DFT results

SnZrS2Se2 [Cm], ε_biax = +2.4% in the (100) plane | r2SCAN+D3(BJ) | unit-cell parameter a: 13.48 angstrom | lattice parameter b: 3.817 angstrom | lattice constant c: 6.690 angstrom | mass per unit volume: 4.705 g/cm^3 | avg. NN distance rNN: 2.618 angstrom | shortest center-to-vertex distance in the Se coordination polyhedron: 2.689 angstrom
Mg2ZnO3 [P-3m1], -3.6% uniaxial strain along [0001], other dimensions held | SevenNet-l3i5+D3(BJ) (machine-learned potential) | ΔE vs. the undeformed cell: 11.40 meV atom⁻¹ | uniaxial tensile stress (negative in compression): -10.90 GPa
BeLa2P2Te [P-6m2] | optB88-vdW | mean atomic volume: 32.1 Å³ per atom
A15 AlNb3 [Pm-3n] | DFT-PBEsol (remark: doubtful: the average over energy may be far from the value at the Fermi level itself, and can even change the other way) | near-Fermi-level density of states (DOS, window half-width ≈ 0.2 eV): 1.595 states/eV per atom
GaBP2 [P-4m2] | DFT-PBE | calculated direct gap Eg,dir: 0.759 eV
rock-salt ZnO [Fm-3m], +1.6% biaxial strain in the (001) plane, other dimensions held | GLLB-SC | calculated direct gap Eg,dir: 3.115 eV; vs observed: unstrained ZnO (P63mc): band gap 3.34 eV
Hf3ZrO8 [P-4m2], +2.4% biaxial strain in the (001) plane | PBE0@PBE | calculated direct gap Eg,dir: 6.736 eV
TiZrPb2O6 [I4mm] | r2SCAN+rVV10 (remark: without LO-TO splitting) | highest Γ-point phonon frequency: 819 cm^-1
SnTiS4, atomically thin sheet, uniaxial Δa/a0 = +1.5%, with a the shortest lattice vector | MACE-MPA-0 (machine-learned potential) | ΔE vs. the undeformed cell: 1.862 meV atom⁻¹ | uniaxial stress (tension positive): 1.060 N/m
Ag2NaBr2I [P3m1] | DFT-PBEsol | hole effective mass (harmonic mean over directions): 0.768 m₀ | G_VRH: 10.24 GPa | E_VRH: 27.96 GPa | elastic tensor component C11: 48.90 GPa | elastic tensor component C12: 29.38 GPa
Al7GaN4P4 [Pm], at 2 GPa | DFT-PBEsol | calculated band gap: 0.00 eV
ZrTaTi2Si4 [Pmm2], at 3 GPa | DFT-PBEsol | near-Fermi-level density of states (DOS, window half-width ≈ 0.2 eV): 0.544 states/eV per atom
L12 PbPt3 | CHGNet 0.3.0 (machine-learned potential) | bulk elastic modulus: 181 GPa
RbBe2BO3F2 [R32], -3% uniaxial strain along [0001], other dimensions held | mBJ | me*: 0.64 m₀
TiSnPb2O6 [R3m], +0.8% strain applied along the [0001] axis | DFT-PBE | hole effective mass (harmonic mean over directions): 0.915 m₀ | ΔE vs. the undeformed cell: 0.397 meV atom⁻¹ | uniaxial tensile stress (negative in compression): 1.348 GPa
CaCsH3 [Pm-3m] | r2SCAN+D4 | hole effective mass (harmonic mean over directions): 0.924 m₀
AlGa2Sb3 [Cc] | DFT-r2SCAN | unit-cell parameter a: 7.532 angstrom | lattice parameter b: 13.04 angstrom | lattice constant c: 7.534 angstrom | mass per unit volume: 5.061 g/cm^3 | avg. NN distance rNN: 2.659 angstrom | lattice angle β of the conventional cell: 109.5 deg
Ag2BaGeS4 [I-42m] | DFT-PBE | mean atomic volume: 24.7 Å³ per atom; vs observed: volume 23.36 Å³/atom (diffraction)
anti-CdI2-type Ti2O, under biaxial strain of +1.5% in the (0001) plane, other dimensions fixed | DFT-PBEsol | near-Fermi-level density of states (DOS, window half-width ≈ 0.2 eV): 0.374 states/eV per atom | ΔE vs. the undeformed cell: 7.122 meV atom⁻¹ | direction-averaged in-plane stress σip (positive for tension): 6.301 GPa
Al2BiLaO6 [I-42m] | AM05 (remark: doubtful: it includes the strain energy of another functional's geometry) | formation energy: -2.64 eV per atom
InGa2N3 [P3m1], +6.75% shear strain between [11-20] and [0001] | DFT-PBEsol (remark: doubtful: the gap is so narrow that the bands may be inverted) | me*: 0.07 m₀
1T-HfS2 [P-3m1], -2% biaxial strain in the (0001) plane | DFT (LDA) | mean atomic volume: 20.0 Å³ per atom
TaNaN2 [R-3m], ε_biax = +3% in the (0001) plane | DFT-PBEsol (remark: without LO-TO splitting) | highest Γ-point phonon frequency: 631 cm^-1
PtRu2 [P-3m1] | SevenNet-l3i5 (machine-learned potential) | mean atomic volume: 14.6 Å³ per atom
W5Si3 [I4/mcm], +2% uniaxial strain along [001] | DFT-PBEsol | average lateral strain: -0.513 %
Ge3Si3N8 [P-6], ε_biax = -1.2% in the (0001) plane | DFT-HSE06 | calculated direct gap Eg,dir: 4.959 eV
Mo3ReS8 [Pmm2], +1.6% biaxial strain in the (010) plane | r2SCAN+D3(BJ) | near-Fermi-level density of states (DOS, window half-width ≈ 0.4 eV): 0.308 states/eV per atom | ΔE vs. the undeformed cell: 5.602 meV atom⁻¹ | direction-averaged in-plane stress σip (positive for tension): 3.112 GPa
Fe2P-type BaI2 | PBEsol+D3(BJ) | mean atomic volume: 38.3 Å³ per atom; vs observed: BaI2 (Pnma): volume 42.18 Å³/atom (diffraction)
AgBeP [P4/nmm] | DFT-PBE (remark: doubtful: the cell is unstable against strain in DFT) | elastic tensor component C11: 136.8 GPa | elastic tensor component C12: 51.48 GPa | elastic tensor component C13: 51.41 GPa | elastic tensor component C33: 146.9 GPa | elastic tensor component C44: 14.85 GPa
AlYIn2N4 [Fmm2] | DFT-r2SCAN | energy relative to the I-4 ordering: -16.44 meV atom⁻¹
GaInSeTe [R3m], ε_biax = +1% in the (0001) plane | PBE+D3(BJ) | unit-cell parameter a: 4.089 angstrom | lattice constant c: 24.65 angstrom | mass per unit volume: 5.459 g/cm^3 | avg. NN distance rNN: 2.648 angstrom | shortest center-to-vertex distance in the Te coordination polyhedron: 2.807 angstrom | maximum first-shell bond length around tellurium: 2.807 angstrom
Al6NbTi [C2/m], ε_biax = -1.2% in the (100) plane | DFT-PBEsol | near-Fermi-level density of states (DOS, window half-width ≈ 0.2 eV): 0.311 states/eV per atom | ΔE vs. the undeformed cell: 4.619 meV atom⁻¹ | direction-averaged in-plane stress σip (positive for tension): -3.881 GPa